Computed values

According to r2SCAN meta-GGA, VPt3 [Pm-3m] (-2% uniaxial strain along [111]) has a unit cell dimension a of 3.887 Å, a ρ of 18.00 g/cm3, a mean nearest-neighbour distance of 2.725 Å, a minimum first-shell distance around Pt of 2.725 Å, a first-shell Pt bond distance (max.) of 2.772 Å and a mean strain normal to the load axis of 0.556 %. Experimentally, unstrained VPt3 (Pm-3m) has a = 3.87 Å (diffraction).
At the r2SCAN meta-GGA level, CaZrIr2 [P4/mmm, tetragonal] shows a unit cell dimension a of 3.240 Å, a c lattice constant of 7.168 Å, a ρ of 11.38 g/cm3, a mean nearest-neighbour distance of 2.844 Å, a minimum first-shell distance around Ca of 3.055 Å and a first-shell Ca bond distance (max.) of 3.584 Å.
According to r2SCAN meta-GGA, Y2C3N6 [C2/m, monoclinic] (+1.2% biaxial strain parallel to (001)) has a unit cell dimension a of 14.47 Å, a cell parameter along the b axis of 3.824 Å, a c lattice constant of 5.202 Å, a ρ of 3.458 g/cm3, a mean nearest-neighbour distance of 1.425 Å and a minimum first-shell distance around N of 1.209 Å.
According to HSE06 hybrid DFT, Ga2Al4PNAs4 [Cm, monoclinic] has a unit cell dimension a of 6.634 Å, a cell parameter along the b axis of 11.53 Å, a c lattice constant of 6.629 Å, a ρ of 4.101 g/cm3, a mean nearest-neighbour distance of 2.207 Å and a ∠(a, c) of the conventional cell of 109.0 deg.
According to r2SCAN meta-GGA, Cu2CdSnSSe3 [Cm, monoclinic] ([010] axis strained uniaxially by +1%) has a unit cell dimension a of 8.176 Å, a cell parameter along the b axis of 8.265 Å, a c lattice constant of 6.933 Å, a ρ of 5.483 g/cm3, a mean nearest-neighbour distance of 2.399 Å and a minimum first-shell distance around Cu of 2.279 Å.
At the DFT (PBEsol) level, Ni5Si [C2/m, monoclinic] shows a unit cell dimension a of 7.651 Å, a cell parameter along the b axis of 3.491 Å, a c lattice constant of 4.882 Å, a ρ of 8.593 g/cm3, a mean nearest-neighbour distance of 2.420 Å and a Si–neighbour distance averaged over the 12 closest atoms of 2.442 Å.
At the r2SCAN meta-GGA level, MgTe [F-43m] shows a unit cell dimension a of 6.465 Å, a ρ of 3.733 g/cm3, a mean nearest-neighbour distance of 2.800 Å, a minimum first-shell distance around Mg of 2.800 Å and a first-shell Mg bond distance (max.) of 2.800 Å. Experiment gives MgTe (F-43m) a = 6.42 Å (zincblende). Experiment gives MgTe (hexagonal, P63mc) a density of 3.86 g/cm³.
At the DFT (PBEsol) level, MgPbSn2Te4 [P2/m, monoclinic] shows a unit cell dimension a of 7.623 Å, a cell parameter along the b axis of 4.428 Å, a c lattice constant of 7.678 Å, a ρ of 6.653 g/cm3, a mean nearest-neighbour distance of 3.080 Å and a ∠(a, c) of the conventional cell of 109.4 deg.
According to r2SCAN meta-GGA, TaIr2Cu [I4/mmm, tetragonal] has a unit cell dimension a of 4.012 Å, a c lattice constant of 7.181 Å, a ρ of 18.07 g/cm3, a mean nearest-neighbour distance of 2.692 Å, a minimum first-shell distance around Ir of 2.692 Å and a first-shell Ir bond distance (max.) of 2.837 Å.
According to r2SCAN meta-GGA, Al2B3N5 [Imm2, orthorhombic] (pressure: 6 GPa) has a unit cell dimension a of 2.739 Å, a cell parameter along the b axis of 13.63 Å, a c lattice constant of 3.978 Å, a ρ of 3.498 g/cm3, a mean nearest-neighbour distance of 1.629 Å and a minimum first-shell distance around N of 1.570 Å.
At the r2SCAN meta-GGA level, orthorhombic BaSi2 [Pnma, orthorhombic] shows a unit cell dimension a of 9.048 Å, a cell parameter along the b axis of 6.751 Å, a c lattice constant of 11.60 Å, a ρ of 3.627 g/cm3 and a mean nearest-neighbour distance of 2.732 Å. In experiments on BaSi2 (Pnma), a = 8.92, b = 6.75, c = 11.57 Å (diffraction, on the paper's own axes) and the density is 3.68 g/cm³ (orthorhombic BaSi2 type).
According to r2SCAN meta-GGA, ordered Ba0.5Ca0.5ZnGe [P-3m1, trigonal] has a unit cell dimension a of 4.347 Å, a c lattice constant of 8.936 Å, a ρ of 5.148 g/cm3 and a mean nearest-neighbour distance of 2.786 Å.
At the r2SCAN meta-GGA level, In4Al2As3Sb3 [P3m1, trigonal] shows a unit cell dimension a of 4.360 Å, a c lattice constant of 21.72 Å, a ρ of 5.124 g/cm3 and a mean nearest-neighbour distance of 2.657 Å.
According to r2SCAN meta-GGA, TiNiGe [Pnma] (+1% uniaxial strain along [010]) has a unit cell dimension a of 6.208 Å, a cell parameter along the b axis of 3.762 Å, a c lattice constant of 7.069 Å, a ρ of 7.209 g/cm3, a mean nearest-neighbour distance of 2.443 Å and a minimum first-shell distance around Ge of 2.359 Å. Measurements on TiNiGe (Pnma) find a = 6.244, b = 3.747, c = 7.147 Å (powder, experimental cell quoted from ICSD 53862, on the paper's own axes). Measurements on unstrained TiNiGe (NiTiSi type, Pnma) find a density of 7.11 g/cm³ (293 K, X-ray density, X-ray diffraction).
At the HSE06 hybrid DFT level, K2YO6I [Fm-3m, cubic] shows a unit cell dimension a of 8.215 Å, a ρ of 4.673 g/cm3, a mean nearest-neighbour distance of 2.114 Å, a minimum first-shell distance around Y of 2.238 Å and a first-shell Y bond distance (max.) of 2.238 Å.
At the r2SCAN meta-GGA level, Cu2GeS3 [Imm2, orthorhombic] ([010] axis strained uniaxially by -2.25%) shows a unit cell dimension a of 3.751 Å, a cell parameter along the b axis of 10.85 Å, a c lattice constant of 5.344 Å, a ρ of 4.517 g/cm3, a mean nearest-neighbour distance of 2.239 Å and a minimum first-shell distance around Cu of 2.267 Å. When unstrained Cu2GeS3 (low-temperature) is measured, the density is 4.46 g/cm³.
At the r2SCAN meta-GGA level, Lu2IrNi3 [R-3m, rhombohedral] shows a unit cell dimension a of 4.952 Å, a c lattice constant of 12.78 Å, a ρ of 13.18 g/cm3 and a mean nearest-neighbour distance of 2.637 Å.
According to DFT (PBEsol), GaVO4 [I-4, tetragonal] has a unit cell dimension a of 5.507 Å, a c lattice constant of 8.072 Å, a ρ of 2.505 g/cm3 and a mean nearest-neighbour distance of 1.724 Å.
At the r2SCAN meta-GGA level, Ba2Sr2P2O [I4/mmm, tetragonal] shows a unit cell dimension a of 4.876 Å, a c lattice constant of 16.79 Å, a ρ of 4.391 g/cm3 and a mean nearest-neighbour distance of 2.812 Å.
According to r2SCAN meta-GGA, Ga4PAs3 [P-43m] has a unit cell dimension a of 5.610 Å, a ρ of 5.028 g/cm3 and a mean nearest-neighbour distance of 2.408 Å.
At the r2SCAN meta-GGA level, KLiPdCl6 [P312] shows a unit cell dimension a of 6.326 Å, a c lattice constant of 6.947 Å, a ρ of 2.519 g/cm3, a mean nearest-neighbour distance of 2.443 Å, a minimum first-shell distance around Cl of 2.333 Å and a first-shell Cl bond distance (max.) of 2.527 Å.
At the r2SCAN meta-GGA level, InZr4Cu [P4/mmm, tetragonal] shows a unit cell dimension a of 3.182 Å, a c lattice constant of 12.47 Å, a ρ of 7.145 g/cm3, a mean nearest-neighbour distance of 3.009 Å and an In–neighbour distance averaged over the 12 closest atoms of 3.187 Å.
At the DFT (PBEsol) level, Cs2YbCl4 [I4/mmm] (-0.75% biaxial strain in the (001) plane) (remark: doubtful) shows a unit cell dimension a of 5.228 Å, a minimum first-shell distance around Cl of 2.614 Å and a first-shell Cl bond distance (max.) of 2.672 Å.
According to r2SCAN+D3(BJ), SiP [R-3m, rhombohedral] has a unit cell dimension a of 3.520 Å, a c lattice constant of 22.65 Å, a ρ of 2.421 g/cm3, a mean nearest-neighbour distance of 2.259 Å and a Si–neighbour distance averaged over the 4 closest atoms of 2.276 Å. Experiment gives SiP (Cmc21) a density of 2.4 g/cm³ (powder).